DFT results

Crystal	Symmetry	System	measured	Functional	Result
Cr₄Na₄PAs₃	#25	uniaxially strained by +2.4% along [001]	-	DFT (PBEsol)	a-axis lattice constant 4.015 Å; b 8.030 Å; lattice parameter c 6.937 Å; mass density 4.126 g/cm^3; average nearest-neighbour interatomic distance 2.599 Å; minimum first-shell distance around Na 3.044 Å
Pt₃TeSe₅	#156	biaxially strained by +2.4% in the (0001) plane	-	r²SCAN+D3(BJ)	a-axis lattice constant 3.881 Å; lattice parameter c 14.78 Å; mass density 9.545 g/cm^3; average nearest-neighbour interatomic distance 2.565 Å; minimum first-shell distance around Pt 2.549 Å; distance from Pt to its farthest first-shell neighbor 2.633 Å
ZrCu	#221	biaxially strained by -1.5% in the (111) plane	unstrained ZrCu (amorphous): density 7.404 g/cm³; unstrained ZrCu (Pm-3m): a = 3.262 Å (experimental value quoted from Pearson's handbook)	DFT-LDA	a-axis lattice constant 3.177 Å; mass density 8.022 g/cm^3; average nearest-neighbour interatomic distance 2.732 Å; minimum first-shell distance around Cu 2.732 Å; distance from Cu to its farthest first-shell neighbor 2.807 Å
anatase titanium(IV) oxide	-	uniaxially strained by +1% along [110]	unstrained TiO2 (anatase, I41/amd): a = 3.785, c = 9.513 Å (powder, diffraction database), density 3.79 g/cm³ (single crystal)	DFT (PBEsol)	a-axis lattice constant 3.777 Å; lattice parameter c 9.506 Å; mass density 3.913 g/cm^3; average nearest-neighbour interatomic distance 1.930 Å; minimum first-shell distance around O 1.930 Å; distance from O to its farthest first-shell neighbor 1.977 Å
Sn₆Co₆Lu	#191	-	-	DFT (PBE)	a-axis lattice constant 5.367 Å; lattice parameter c 8.559 Å
ZrHfN₂	#187	uniaxially strained by -1.6% along [11̄00]	-	DFT (PBEsol)	a-axis lattice constant 3.108 Å; lattice parameter c 5.429 Å; mass density 10.78 g/cm^3; average nearest-neighbour interatomic distance 2.234 Å; minimum first-shell distance around N 2.227 Å; distance from N to its farthest first-shell neighbor 2.278 Å
siderite (iron(II) carbonate)	#167	biaxially strained by -1.6% in the (0001) plane	unstrained FeCO3 (siderite, R-3c): a = 4.693, c = 15.386 Å, density 3.94 g/cm³	DFT (PBEsol)	a-axis lattice constant 4.600 Å; lattice parameter c 15.19 Å; mass density 4.147 g/cm^3; average nearest-neighbour interatomic distance 1.452 Å; minimum first-shell distance around Fe 2.093 Å; distance from Fe to its farthest first-shell neighbor 2.093 Å
K2PdF4	I4/mmm	-	-	DFT (PBEsol)	a-axis lattice constant 4.307 Å; lattice parameter c 12.75 Å; mass density 3.659 g/cm^3; average nearest-neighbour interatomic distance 2.227 Å
ReWS₆	#123	-	-	DFT (PBEsol)	a-axis lattice constant 4.623 Å; lattice parameter c 9.215 Å; mass density 4.742 g/cm^3; average nearest-neighbour interatomic distance 2.306 Å
PbAl2HfO6	P4/mmm	at 4 GPa	-	DFT (PBEsol)	a-axis lattice constant 3.664 Å; lattice parameter c 7.392 Å; mass density 8.961 g/cm^3; average nearest-neighbour interatomic distance 1.971 Å; minimum first-shell distance around Hf 2.418 Å; distance from Hf to its farthest first-shell neighbor 2.591 Å
AgO4I	I-42m	+0.5% biaxial strain in the (001) plane	unstrained AgO4I (I41/a): density 5.57 g/cm³	PBE+D3(BJ)	a-axis lattice constant 5.246 Å; lattice parameter c 7.079 Å; mass density 5.093 g/cm^3; average nearest-neighbour interatomic distance 1.918 Å; minimum first-shell distance around O 1.811 Å; distance from O to its farthest first-shell neighbor 1.811 Å
Zn₅Ag₅Sr₂	#183	biaxially strained by +1% in the (0001) plane	-	DFT (PBE)	a-axis lattice constant 5.796 Å; lattice parameter c 8.668 Å; mass density 6.858 g/cm^3; average nearest-neighbour interatomic distance 2.789 Å; minimum first-shell distance around Sr 3.347 Å; distance from Sr to its farthest first-shell neighbor 3.674 Å
CSi2O6	C222	at 12 GPa	-	DFT (PBE)	a-axis lattice constant 4.749 Å; lattice parameter c 5.231 Å; mass density 2.728 g/cm^3; average nearest-neighbour interatomic distance 1.471 Å; average nearest-neighbor distance at the 4-coordinate C site 1.363 Å
SnNi₂MnS₆	#8	biaxially strained by -1.5% in the (001) plane	-	rev-vdW-DF2	a-axis lattice constant 6.105 Å; b 10.43 Å; lattice parameter c 5.859 Å; mass density 4.811 g/cm^3; average nearest-neighbour interatomic distance 2.201 Å; minimum first-shell distance around S 2.068 Å
Co₃Re₂B₃C₂	#44	-	-	DFT (PBE)	a-axis lattice constant 2.771 Å; b 14.78 Å; lattice parameter c 4.448 Å
Bi₄S₃Te₃	-	freestanding sheet	-	DFT (PBEsol)	a-axis lattice constant 4.153 Å; b 7.119 Å; average nearest-neighbour interatomic distance 2.840 Å; distance between the outermost atomic planes 7.786 Å; minimum first-shell distance around S 2.692 Å; distance from S to its farthest first-shell neighbor 3.176 Å
BiAlSr₂O₆	#225	P = 6 GPa	-	DFT (r2SCAN)	a-axis lattice constant 7.860 Å; mass density 6.937 g/cm^3; average nearest-neighbour interatomic distance 2.078 Å
PtSiCSn	#156	P = 12 GPa	-	DFT (PBE)	a-axis lattice constant 3.184 Å; lattice parameter c 13.90 Å; mass density 9.631 g/cm^3; average nearest-neighbour interatomic distance 2.102 Å
Ti₂MnCdO₆	#146	-	-	DFT (PBE)	a-axis lattice constant 5.225 Å; lattice parameter c 14.62 Å; mass density 5.176 g/cm^3; average nearest-neighbour interatomic distance 1.946 Å; minimum first-shell distance around Ti 1.884 Å; distance from Ti to its farthest first-shell neighbor 2.126 Å
KCsBr₂	#164	biaxially strained by +1.5% in the (0001) plane	-	DFT (PBEsol)	a-axis lattice constant 4.796 Å; lattice parameter c 8.311 Å; mass density 3.328 g/cm^3; average nearest-neighbour interatomic distance 3.407 Å; minimum first-shell distance around K 3.348 Å; distance from K to its farthest first-shell neighbor 3.348 Å
Co₅Ru	#38	biaxially strained by -1.5% in the (100) plane	-	DFT (PBEsol)	a-axis lattice constant 4.028 Å; b 2.471 Å; lattice parameter c 12.77 Å; mass density 10.34 g/cm^3; average nearest-neighbour interatomic distance 2.419 Å; minimum first-shell distance around Co 2.379 Å
GaRhGd	#62	-	-	PBE+U	a-axis lattice constant 6.923 Å; b 4.341 Å; lattice parameter c 7.847 Å
CrTiZrN3	P3m1	-	-	DFT (PBE)	a-axis lattice constant 3.096 Å; lattice parameter c 7.348 Å; mass density 6.348 g/cm^3; average nearest-neighbour interatomic distance 2.143 Å
Sn₃Ge₃N₈	#146	biaxially strained by -0.8% in the (0001) plane	-	DFT (PBEsol)	a-axis lattice constant 9.976 Å; lattice parameter c 6.271 Å; mass density 6.323 g/cm^3; average nearest-neighbour interatomic distance 1.891 Å; minimum first-shell distance around Sn 1.984 Å; distance from Sn to its farthest first-shell neighbor 2.042 Å
InCsCl₂	#63	-	-	DFT (PBE)	a-axis lattice constant 4.421 Å; b 22.11 Å; lattice parameter c 6.202 Å; mass density 3.491 g/cm^3; average nearest-neighbour interatomic distance 3.171 Å; minimum first-shell distance around Cl 3.008 Å
K3Bi	Fm-3m	at 2 GPa	K3Bi (hexagonal, P63/mmc) at ambient pressure: density 2.98 g/cm³ (calculated density)	DFT (PBEsol)	a-axis lattice constant 8.214 Å; mass density 3.910 g/cm^3; average nearest-neighbour interatomic distance 3.557 Å
w-boron nitride	-	uniaxially strained by -1.5% along [0001]	unstrained BN (w-BN, wurtzite-like, P63mc): density 3.49 g/cm³; unstrained BN (wurtzite (B4), P63mc): a = 2.55, c = 4.215 Å (X-ray powder diffraction)	DFT-LDA	a-axis lattice constant 2.526 Å; lattice parameter c 4.113 Å; mass density 3.628 g/cm^3; average nearest-neighbour interatomic distance 1.541 Å; minimum first-shell distance around B 1.541 Å; distance from B to its farthest first-shell neighbor 1.546 Å
TiSiN₂O	#9	biaxially strained by -1.2% in the (001) plane	-	DFT (PBEsol)	a-axis lattice constant 9.428 Å; b 5.737 Å; lattice parameter c 5.132 Å; mass density 2.871 g/cm^3; average nearest-neighbour interatomic distance 1.704 Å; minimum first-shell distance around Si 1.632 Å
wurtzite cadmium monosulfide	#186	biaxially strained by -1.2% in the (0001) plane	unstrained CdS (P63mc): density 4.82 g/cm³ (300 K); unstrained CdS (wurtzite, P63mc): a = 4.16, c = 6.76 Å (300 K)	DFT (PBEsol)	a-axis lattice constant 4.080 Å; lattice parameter c 6.797 Å; mass density 4.896 g/cm^3; average nearest-neighbour interatomic distance 2.514 Å; minimum first-shell distance around Cd 2.514 Å; distance from Cd to its farthest first-shell neighbor 2.522 Å
MnNaSb	#129	uniaxially strained by -1% along [110]	unstrained MnNaSb (Cu2Sb type, P4/nmm): a = 4.478, c = 7.557 Å, density 4.39 g/cm³ (measured density)	DFT (PBEsol)	a-axis lattice constant 4.297 Å; lattice parameter c 7.432 Å; mass density 4.833 g/cm^3; average nearest-neighbour interatomic distance 2.847 Å; minimum first-shell distance around Sb 2.683 Å; distance from Sb to its farthest first-shell neighbor 2.683 Å
ZrRu2	P63/mmc	at 4.5 GPa	ZrRu2 (MgZn2 type (C14), P63/mmc) at ambient pressure: a = 5.141, c = 8.509 Å	DFT (PBE)	a-axis lattice constant 5.142 Å; lattice parameter c 8.518 Å; mass density 9.992 g/cm^3; average nearest-neighbour interatomic distance 2.686 Å; average first-shell bond length around the Ru site 2.780 Å
TaAlS₄	#187	-	-	PBE+D3(BJ)	a-axis lattice constant 3.365 Å; lattice parameter c 21.79 Å; mass density 5.224 g/cm^3; average nearest-neighbour interatomic distance 2.434 Å